formula	space group	case	theory	remark	result	lab value
monoclinic Sc2MgGeO6(010) surface	P21/c	5.3 Å film	PBEsol	-	valence band maximum below the vacuum level 6.34 eV	-
trigonal Al3NiPt(11-20) surface	P3m1	6.2 Å film	LDA	-	vacuum work function 4.87 eV	-
trigonal Mg4GeSiO8	P3m1	neutral Mg monovacancy (site 2 of 2), 28-atom cell	revPBE	-	net magnetic moment of the simulation cell (spin only) 2 Bohr magnetons; highest spin magnetic moment among all atomic sites 0.279 Bohr magnetons	-
monoclinic AlGa7As8	Pm	neutral As monovacancy (site 5 of 6), 32-atom cell	r2SCAN	-	mean outward relaxation of the nearest neighbours around the defect -0.189 Å; maximum displacement of a host atom from its unrelaxed position 0.709 Å	-
HfZrO4	I41/a	(110) surface, 5.4 Å film	PBE	doubtful: it includes the strain energy of another functional's geometry	surface formation energy 1.61 J/m²	-
orthorhombic WTaSi4	Cmmm	Nb atom occupying a Ta lattice site, 1 in 6	r2SCAN	-	DOS within ~0.4 eV of EF 0.236 states/eV per atom	-
rhombohedral BiSbSeTe2	R3m	two-dimensional structure, 2 layers	RPBE+D3	doubtful	E_vac − E_CBM 4.32 eV	-
NbW	Cmmm	(100) surface, 9.6 Å film	PBEsol	-	surface formation energy 3.68 J/m²	-
rhombohedral Mo2WNb2(0001) surface	R-3m	13.8 Å film	PBEsol	-	vacuum work function 3.95 eV	-
SiGe	Amm2	(010) surface, 5.9 Å film, hydrogen-capped	HSE06	-	calculated direct band gap 2.096 eV	-
orthorhombic NbTiSi4(110) surface	F222	8.3 Å film	r2SCAN	-	vacuum work function 4.13 eV	-
trigonal GaIn5As5Sb	P3m1	-	WC	-	calculated ε(lowest unoccupied) − ε(highest occupied) 0.000 eV	-
monoclinic TaLaSr2As4(100) surface	C2/m	7.1 Å film	PBE	-	nearest-neighbor distance averaged over all atoms 2.801 Å; geometric slab thickness excluding atomic radii 6.117 Å; shortest interatomic distance 2.658 Å	-
A15 SnTa3	-	-	SevenNet-l3i5 (machine-learned potential)	-	cell volume per atom 18.9 A^3/atom	volume = 18.36 Å³/atom (diffraction)
rhombohedral Al2TeSe	R3m	two-dimensional structure, 2 layers	r²SCAN+rVV10	doubtful	E_vac − E_CBM 3.66 eV	-
orthorhombic MoNbAs2	Imm2	-	LDA	-	formation energy from the elements -0.53 eV atom⁻¹	-